Calculations on calcium aluminum oxide (Ca3Al2O6) in No. 166 with HSE06 yield a calculated Eg (direct) of 4.77 eV, a calculated density of 2.96 g/cc and a decomposition energy (negative if stable) of 89 meV per atom. Experimentally, Ca3Al2O6 (cubic, Pa-3) has a density of 3.02 g/cm³.

With HSE06, we obtain for ScIn(AsO4)2 in No. 12 a calculated Eg (direct) of 4.69 eV, a calculated band gap with SOC of 4.65 eV, a calculated density of 4.62 g/cc and a decomposition energy (negative if stable) of 10 meV per atom.

Calculations on MgMnB2O5 in No. 2 with HSE06 yield a calculated Eg (direct) of 5.08 eV.

Calculations on chalcopyrite CdSiAs2 in I-42d with HSE06 yield a calculated Eg (direct) of 1.44 eV and a calculated band gap with SOC of 1.39 eV. In experiments on it, the band gap is 1.55 eV (chalcopyrite) and the band gap is 1.55 eV (chalcopyrite, 298 K, direct).

Calculations on silver zinc gallium selenide (AgZnGaSe3) in No. 20 with HSE06 yield a calculated Eg (direct) of 1.63 eV and a calculated band gap with SOC of 1.54 eV.

With HSE06, we obtain for barium bismuth indium sulfide (Ba2BiInS5) in No. 36 a calculated Eg (direct) of 2.76 eV and a calculated band gap with SOC of 2.05 eV. Experimentally, it has a band gap of 1.55 eV.

With HSE06, we obtain for bismuth indium telluride (Bi3InTe6) in No. 160 a calculated Eg (direct) of 0.95 eV.

With HSE06, we obtain for rubidium gadolinium molybdenum oxide (RbGdMo2O8) in No. 60 a calculated Eg (direct) of 5.10 eV.

With HSE06+D3, we obtain for Bi3InS6 in R3m a calculated Eg (direct) of 1.27 eV, a calculated density of 6.51 g/cc and a decomposition energy (negative if stable) of 52 meV per atom.

With HSE06, we obtain for calcium zinc fluoride (CaZn2F6) in No. 60 a calculated Eg (direct) of 6.95 eV.

Calculations on trigonal FeGa2S4 with HSE06 yield a calculated Eg (direct) of 1.89 eV.

With HSE06, we obtain for calcium bismuth selenide (CaBi2Se4) in No. 166 a calculated Eg (direct) of 1.31 eV.

Calculations on potassium indium telluride (KInTe2) in No. 140 with HSE06 yield a calculated Eg (direct) of 1.99 eV and a calculated band gap with SOC of 1.58 eV.

Calculations on Zn5TeSe4 in No. 119 with HSE06 yield a calculated Eg (direct) of 2.13 eV.

With r²SCAN+D4, we obtain for vanadium sulfide (VS3) in No. 11 a calculated Eg (direct) of 0.78 eV.

Calculations on wurtzite-stannite Cu2ZnGeS4 in No. 31 with HSE06 yield a calculated Eg (direct) of 1.78 eV and a calculated band gap with SOC of 1.77 eV. Measurements on it find a smallest direct gap of 2.38 eV (300 K, electrolyte electroreflectance) and a band gap of 2.2 eV (orthorhombic).

With r²SCAN, we obtain for YIrO4 in P21/c a calculated Eg (direct) of 0.23 eV.

With HSE06, we obtain for NbSiO4 in No. 88 a calculated Eg (direct) of 3.08 eV and a calculated band gap with SOC of 2.94 eV.

Calculations on In4Si2O8(OH)F3 in No. 7 with HSE06 yield a calculated Eg (direct) of 4.54 eV.

With HSE06, we obtain for spinel CdAl2O4 a calculated Eg (direct) of 4.48 eV.

With HSE06, we obtain for Sr2Mg(PO4)2 in No. 14 a calculated Eg (direct) of 6.74 eV.

Calculations on Ag2CdSiTe4 in No. 82 with HSE06 yield a calculated Eg (direct) of 1.44 eV.

Calculations on cadmium zinc oxide (CdZn2O3) in No. 36 with HSE06 yield a calculated Eg (direct) of 1.86 eV.

Calculations on strontium magnesium arsenide (SrMg2As2) in No. 164 with HSE06 yield a calculated Eg (direct) of 2.38 eV and a calculated band gap with SOC of 1.85 eV.